Calculations on substitutional silicon on the germanium site (SiGe) in AuZr₄Ge (space group #124) (1 in 4) with PBEsol yield a substitution energy of -0.1 eV.
With PBEsol, we obtain for a neutral vacancy on the oxygen sublattice (VO) (next to 1 Co, 2 Cr and 1 Fe) in FeCrCoO₄ (space group #74) (28-atom cell, from the pure elements) (remark: not the ground state; doubtful) a formation energy of 4.2 eV.
With PBEsol, we obtain for an AlRh₃(1 0 0) slab (space group #139) (3.8 Å film) a surface energy of 2.6 J/m2.
With vdW-DF3-opt1, we obtain for Ba substituting for La in La2BiS (space group R-3m) (1 in 14) a density of states within about 0.4 eV of the Fermi level of 0.445 states/eV per atom.
Calculations on a (112̄0) thin film of TlVF₂ (about 10 Å thick (on the ordered crystal's own axes), with Al for the outermost Tl) with HSE06 yield a computed band gap of 0.0 eV.
Calculations on a SnZnY₂(0 1 0) slab (space group #11) (4.2 Å film) with r2SCAN+D3(BJ)-ATM yield a work function of 3.2 eV.
Calculations on a neutral vacancy on the gold sublattice (VAu) (site 2 of 5) in Sn₂In₆AgAu₇ (space group #25) (32-atom cell, from the pure elements) with r2SCAN-L (remark: doubtful: it includes the strain energy of another functional's geometry) yield a formation energy of 0.4 eV.
With MACE-MPA-0 (machine-learned potential), we obtain for La4Co2Zn2Cd (space group P2/m) a bulk modulus of 45 GPa.
Calculations on ZnHgS₂ (space group #26) with SevenNet-l3i5 (machine-learned potential) yield a shear modulus (Hill average) of 19.47 GPa, a Young's modulus (Hill average) of 52.35 GPa, a Poisson's ratio (Hill average) of 0.344, a longitudinal speed of sound in a polycrystal of 3.743 km/s, a transverse speed of sound in a polycrystal of 1.823 km/s and an elastic Debye temperature of 213.2 K.
With PBEsol, we obtain for substitutional nickel on the platinum site (NiPt) in PtYMg₅ (space group #63) (1 in 6) a substitution energy of 1.9 eV.
With HSE06, we obtain for RhAl₁₁O₁₈ (space group #1) (middle pair) (remark: doubtful: the cells may differ in a second way, such as a distortion that only some of them made, so their differences needn't come from the stated change) a computed widest gap near the Fermi level of 3.288 eV, a computed gap between filled and empty levels of 3.288 eV and an interaction energy of the pair (negative for attraction) of 1.823 eV.
With PBEsol+D3(BJ), we obtain for substitutional sulfur on the bromine site (SBr) in Ba₂F₂BrI (space group #99) (1 in 4) (remark: doubtful: it includes the strain energy of another functional's geometry) a substitution energy of 3.1 eV.
Calculations on substitutional sodium on the calcium site (NaCa) in scheelite-type calcium molybdate (space group #88) (1 in 8) with HSE06 yield a computed widest gap near the Fermi level of 4.529 eV, a computed gap between filled and empty levels of 0.000 eV, a net spin moment of the cell of 1 μB and a largest spin moment on one atom of 0.097 μB. In experiments on undoped CaMoO4 (I41/a), the band gap is 4.76 eV (single crystal, optical absorption edge).
With PBEsol, we obtain for Zr₂HfSe₄ (space group #1) a density of states within about 0.4 eV of the Fermi level of 0.522 states/eV per atom and an energy of mixing from Zr3Se4 and Hf3Se4 in the C2/m structure of -3.095 meV/atom.
Calculations on a CuSr₂P₂O₈(0 0 1) slab (space group #12) (6.3 Å film) with HISS (remark: not the ground state) yield an electron affinity of 3.1 eV.
With r2SCAN, we obtain for substitutional platinum on the copper site (PtCu) (site 3 of 3) in SnCu₄Y₂Ge₃ (space group #21) (1 in 12) a density of states within about 0.4 eV of the Fermi level of 0.309 states/eV per atom.
With PBEsol+D3, we obtain for Li₂H₆SO₃ (space group #38) (remark: doubtful: it includes the strain energy of another functional's geometry) a formation energy of -1.2 eV/atom.
Calculations on a neutral yttrium-on-scandium antisite (YSc) (site 5 of 6) in GaSc₆YN₈ (space group #25) (32-atom cell) with SCAN0 (remark: doubtful: the cells may differ in a second way, such as a distortion that only some of them made, so their differences needn't come from the stated change) yield a computed widest gap near the Fermi level of 2.232 eV and a computed gap between filled and empty levels of 2.232 eV.
With r2SCAN+SOC, we obtain for the (001) surface of Sr2NbN3 (space group C2/c) (6.2 Å film) a computed smallest direct gap of 1.913 eV.
Calculations on substitutional lead on the silver site (PbAg) in L12 AgPt₃ (space group #221) (25% Pb) with r2SCAN yield a lattice constant a of 4.005 Å, a mean distance from the doped site to its 12 nearest neighbours of 2.852 Å and a change in volume per atom of 2.449 %.
Calculations on a Sc₄S₅Se(0 1 0) slab (space group #12) (5.5 Å film) with r2SCAN yield a computed band gap of 0.9 eV.
Calculations on substitutional tin on the magnesium site (SnMg) in LiNbO3-type magnesium titanate (1 in 8) with PBEsol yield a substitution energy of 4.7 eV.
With vdW-DF2, we obtain for substitutional aluminum on the indium site (AlIn) (site 2 of 4) in Ga₃In₅Ba₂ (space group #21) (1 in 15) (remark: doubtful: it includes the strain energy of another functional's geometry) a substitution energy of 0.1 eV.
Calculations on an Au₆Pd₂Ta(1 0 0) slab (space group #12) (11.7 Å film) with MS-B86bl (remark: doubtful) yield a density of states within about 0.2 eV of the Fermi level of 0.474 states/eV per atom.
With MS0, we obtain for a substitutional calcium atom (CaAu) in fcc gold (6.25% Ca) a density of states within about 0.4 eV of the Fermi level of 0.293 states/eV per atom.
Calculations on substitutional aluminum on the silicon site (AlSi) in Rh₂SrSiGe (space group #67) (1 in 6) with r2SCAN yield a lattice constant a of 6.051 Å, a lattice constant b of 6.063 Å, a lattice constant c of 9.924 Å, a mean distance from the doped site to its 5 nearest neighbours of 2.532 Å and a change in volume per atom of 0.856 %.
Calculations on a neutral P vacancy (site 2 of 2) in Sn3P4 (space group R-3m) (28-atom cell, Sn-rich) with HSE06 (remark: doubtful: it includes the strain energy of another functional's geometry) yield a formation energy of 0.5 eV.
With PET-OMat-S (machine-learned potential), we obtain for nickel monoboride (space group #62) a volume of 8 Å³/atom. As measured, NiB (Cmcm) has a volume of 8.02 Å³/atom (diffraction).
Calculations on Al substituting for Zn (site 1 of 2) in Cd4Zn2STe5 (space group P1) (1 in 6) with PBEsol+D3(BJ) (remark: doubtful: it includes the strain energy of another functional's geometry) yield a substitution energy of 0.6 eV.
Calculations on substitutional mercury on the aluminum site (HgAl) in AlCoMn₂ (space group #216) (1 in 8) with PBEsol+DMFT yield a largest lasting moment of a d shell in the paramagnet of 3.288 μB and a largest instantaneous moment of a d shell of 3.509 μB.
With r2SCAN, we obtain for substitutional cadmium on the gallium site (CdGa) (site 5 of 6) in Ga₆InAs₆Sb (space group #8) (1 in 18) a lattice constant a of 7.111 Å, a lattice constant b of 4.107 Å, a lattice constant c of 23.72 Å, a mean distance from the doped site to its 4 nearest neighbours of 2.607 Å and a change in volume per atom of 0.753 %.
Calculations on substitutional mercury on the cadmium site (HgCd) in CdNi₄Pr (space group #216) (1 in 4) with SevenNet-l3i5 (machine-learned potential) yield a substitution energy of 0.4 eV.